{"compound": "ScRhCuMg", "space_group": "F-43m", "method": "r²SCAN", "DOS near E_F (about ±0.2 eV) [states/eV per atom]": 0.603, "Fermi-surface average of v_F [10⁵ m/s]": 5.115, "direction-averaged Drude plasma frequency [eV]": 5.746, "direction-averaged resistivity scaling figure of merit (ρ_0λ) [10⁻¹⁶ Ω m²]": 8.916}
{"compound": "NiAu2CuSn2", "space_group": "Immm", "system": "at 16 GPa", "method": "PBEsol", "DOS near E_F (about ±0.2 eV) [states/eV per atom]": 0.371}
{"compound": "Al2BaPtSi", "space_group": "I4mm, No. 107", "method": "PBEsol", "DOS near E_F (about ±0.2 eV) [states/eV per atom]": 0.456, "Voigt–Reuss–Hill shear modulus [GPa]": 45.50, "polycrystalline Young's modulus (Hill) [GPa]": 116.1, "single-crystal elastic constant C11 [GPa]": 135.7, "single-crystal elastic constant C12 [GPa]": 52.28, "single-crystal elastic constant C13 [GPa]": 64.92}
{"compound": "NbPt2Ge3", "space_group": "Pm", "method": "PBEsol", "DOS near E_F (about ±0.2 eV) [states/eV per atom]": 0.408, "Voigt–Reuss–Hill shear modulus [GPa]": 56.91, "polycrystalline Young's modulus (Hill) [GPa]": 151.6, "direction-averaged Drude plasma frequency [eV]": 3.327, "direction-averaged resistivity scaling figure of merit (ρ_0λ) [10⁻¹⁶ Ω m²]": 20.35, "isotropic Poisson ratio (VRH)": 0.332}
{"compound": "Co3GeIn2", "space_group": "Cmmm, No. 65", "method": "r²SCAN", "DOS near E_F (about ±0.2 eV) [states/eV per atom]": 0.664}
{"compound": "Ga4Sb3P", "space_group": "P-43m", "system": "-4.5% uniaxial strain along [111], other dimensions held", "method": "PBEsol", "DOS near E_F (about ±0.2 eV) [states/eV per atom]": 0.033, "elastic strain energy [meV/atom]": 19.78, "stress along the uniaxial loading direction (positive for tension) [GPa]": -5.505}
{"compound": "SnTi2", "space_group": "P6_3/mmc, No. 194", "system": "ε_biax = -1.5% in the (0001) plane", "method": "PBEsol", "DOS near E_F (about ±0.2 eV) [states/eV per atom]": 0.589, "elastic strain energy [meV/atom]": 8.213, "average in-plane stress (tensile positive) [GPa]": -5.180}
{"compound": "CHf6NO", "space_group": "P312, No. 149", "method": "r²SCAN", "DOS near E_F (about ±0.2 eV) [states/eV per atom]": 0.598}
{"compound": "WP2", "space_group": "C2/m", "system": "+3% uniaxial strain along [100]", "method": "vdW-DF-cx", "DOS near E_F (about ±0.2 eV) [states/eV per atom]": 0.314}
{"compound": "BaBiO6Pt", "space_group": "P312, No. 149", "method": "r²SCAN", "DOS near E_F (about ±0.2 eV) [states/eV per atom]": 0.873}
{"compound": "Pt3Ru", "space_group": "I4/mmm, No. 139", "method": "PBEsol", "DOS near E_F (about ±0.2 eV) [states/eV per atom]": 1.315, "Fermi-surface average of v_F [10⁵ m/s]": 3.665, "direction-averaged Drude plasma frequency [eV]": 6.405, "Drude ħω_p (ab-plane component) [eV]": 7.031, "ħω_p,c [eV]": 4.920, "direction-averaged resistivity scaling figure of merit (ρ_0λ) [10⁻¹⁶ Ω m²]": 5.744}
{"compound": "Cu4Ti3", "space_group": "I4/mmm, No. 139", "system": "under uniaxial strain of -1% in the [001] direction", "method": "PBEsol+SOC", "DOS near E_F (about ±0.2 eV) [states/eV per atom]": 0.539, "highest spin magnetic moment among all atomic sites [μ_B]": 0.252, "highest atom-resolved orbital moment m_L in absolute value [μ_B]": 0.003, "experiment": "unstrained Cu4Ti3 (I4/mmm): ordered moment 0.17 μB (single crystal, for Ti, 5 K, single-crystal neutron diffraction)"}
{"compound": "AlGaLaPd", "space_group": "R3m, No. 160", "method": "HISS", "DOS near E_F (about ±0.2 eV) [states/eV per atom]": 0.426, "Fermi-surface average of v_F [10⁵ m/s]": 5.620}
{"compound": "Ge3Si4Sn", "space_group": "Cm, No. 8", "system": "(001) biaxial strain, ε_∥ = -3%, ε_⊥ = 0", "method": "SCAN+rVV10", "DOS near E_F (about ±0.2 eV) [states/eV per atom]": 0.032}
{"compound": "RuPt", "space_group": "Pmma", "system": "on the lattice of RuRh", "method": "r2SCAN+rVV10", "DOS near E_F (about ±0.2 eV) [states/eV per atom]": 1.349, "Fermi-surface average of v_F [10⁵ m/s]": 3.439}
{"compound": "Rh2PdAl3", "space_group": "P4/mmm", "method": "r²SCAN", "DOS near E_F (about ±0.2 eV) [states/eV per atom]": 0.318, "direction-averaged Drude plasma frequency [eV]": 5.394, "Drude ħω_p (ab-plane component) [eV]": 4.531, "ħω_p,c [eV]": 6.799, "direction-averaged resistivity scaling figure of merit (ρ_0λ) [10⁻¹⁶ Ω m²]": 13.51, "ρλ product along [001] [10⁻¹⁶ Ω m²]": 9.380}